DFT results

ordered In0.5Al0.5Sb in R3m, no. 160, at 4 GPa by revPBE => calculated min. direct gap 0.798 eV
ScPb2TaO6 in Amm2, -0.5% uniaxial strain along [001] by PBEsol => calculated min. direct gap 2.752 eV
Ga3Al3Sb3Bi2As in Cm, at 4.5 GPa by HSE06 => calculated min. direct gap 1.240 eV
KScHf2O6 in Pmm2 by LAK => calculated min. direct gap 4.411 eV
M'-yttrium tantalate, -2.25% biaxial strain in the (001) plane by HSE06 => calculated min. direct gap 6.034 eV; vs experimental value: unstrained YTaO4 (C2/c): band gap = 5.0 eV (transmittance)
BiLiI4 in C2/m, no. 12 by PBE+D3(BJ) => calculated min. direct gap 2.034 eV
open-framework silicon (Si24) in Cmcm, no. 63 by PBEsol => calculated min. direct gap 0.485 eV; vs experimental value: smallest direct gap = 1.39 eV (powder, optical absorption edge)
SiGe in P-3m1 by SCAN => calculated min. direct gap 0.223 eV
half-Heusler PtScSb by PBEsol => calculated min. direct gap 0.890 eV
AgNaGeS3 in P21, no. 4 by PBEsol => calculated min. direct gap 1.480 eV
Ga2InYO6 in P-3m1, no. 164, on the lattice of ScInGa2O6 by LAK => calculated min. direct gap 3.540 eV
perovskite sodium zinc fluoride, +1.5% biaxial strain in the (001) plane by r2SCAN => calculated min. direct gap 4.563 eV